{"compound": "tetragonal Nb4CrMoB4", "space_group": "P4/m", "system": "with the lattice vectors of Nb4CrCuB4", "method": "MACE-MPA-0 (machine-learned potential)", "elastic constant C44 [GPa]": 211.0, "Poisson's ratio (Hill average)": 0.287, "longitudinal speed of sound in a polycrystal [km/s]": 8.648, "transverse speed of sound in a polycrystal [km/s]": 4.726, "elastic Debye temperature [K]": 695.4}
{"compound": "Sr3Sn2O7", "space_group": "Cmcm", "method": "rigid-ion Morse (force field)", "volume [Å³ per atom]": 14, "lab value": "volume = 14.12 Å³/atom (diffraction)"}